First-principles data

## BaHfSb₂S₆ [R3]
r²SCAN results
theoretical density: 4.53 g/cm^3
E_compound − E_competing phases: 112 meV/atom
cohesive energy of the solid: 4.25 eV per atom

## SrPbF5 [Cmcm]
r²SCAN results
theoretical band gap: 2.82 eV

## LuIrBC [P4/nmm]
a learned potential, quasi-harmonic to first order, on a structure that the potential relaxed and DFT didn't results
αL (directional avg., 300 K, ML potential): 6.5 10⁻⁶/K
average coefficient of linear thermal expansion between 300 and 1000 K from a machine-learned interatomic potential: 7.4 10⁻⁶/K
Grüneisen γ (300 K, ML potential): 1.54
αV KT (300 K, ML potential): 3.96 MPa/K
axial thermal expansivity along a at T = 300 K using a machine-learned force field: 7.7 10⁻⁶/K
αb (300 K, MLIP): 7.7 10⁻⁶/K

## K₅Nb₃O₁₀ [R3m]
r²SCAN results
theoretical minimum direct energy gap: 3.35 eV

## Ca₂AuIn [Fm-3m], wavelength: 633, thickness: 10
GGA-PBE results
smallest principal value of ħω_p: 6.12 eV
reflectance (633 nm): 58 %
localized surface plasmon resonance quality factor −ε1/ε2 at 633 nm: 0.71
CIE 1976 lightness (L*): 78
CIELAB a*: 3
CIELAB b*: 2

## SrH2 [Fm-3m], (111) surface
r²SCAN results
surface energy σ: 0.35 J/m^2

## zinc-blende boron monophosphide
a fit to the RPA's screening (on r2SCAN's bands) results
screening parameter μ: 1.41 Å⁻¹

## MnGe₃Te₄ [P3m1]
r2SCAN+rVV10 results
mean atomic volume: 25.8 Å^3/atom

## TlGe₃TeI₅ [P3m1]
HSE06 with spin-orbit coupling results
single-axis share of the spin texture at the conduction band minimum in HSE06: 50 %
conduction-band-edge spin splitting calculated with HSE06: 10 meV
bandgap calculated using HSE06 with SOC: 0.70 eV
proportion of spin along one axis at the top of the valence band (HSE06 functional): 50 %
valence-band-edge spin splitting calculated with HSE06: 169 meV
Rashba parameter at the conduction band minimum (HSE06): 0.36 eV Å

## Ba₂(O₂)F₂ [C2/m]
r2SCAN+rVV10 results
theoretical density: 5.38 g/cm^3
E_compound − E_competing phases: 18 meV/atom
cohesive energy of the solid: 5.16 eV per atom

## TlHf₂N₃ [R-3m]
r2SCAN+rVV10, for the best-conducting or the mean polarisation results
energy of the lowest-lying plasmon mode for the most conducting or the mean polarization: 14.90 eV

## KSnAs [R3m]
HSE06+D3 results
theoretical band gap: 1.18 eV
experimental value: KSnAs (P63mc): band gap = 0.65 eV (powder, diffuse reflectance)

## Zr₃Cu₄Si₄ [Immm]
r²SCAN results
magnetization M: 0.00 μB/atom

## alpha-LuAlB₄
r2SCAN, from the optical spectrum results
plasma frequency of the Drude term: 4.21 eV

## SrLaNi4P4 [P4/mmm]
r²SCAN results
theoretical density: 5.92 g/cm^3
E_compound − E_competing phases: 18 meV/atom
cohesive energy of the solid: 4.75 eV per atom
N(EF): 0.62 per eV per atom

## YMgCu [P-62m]
r²SCAN results
heat of formation: -0.21 eV per atom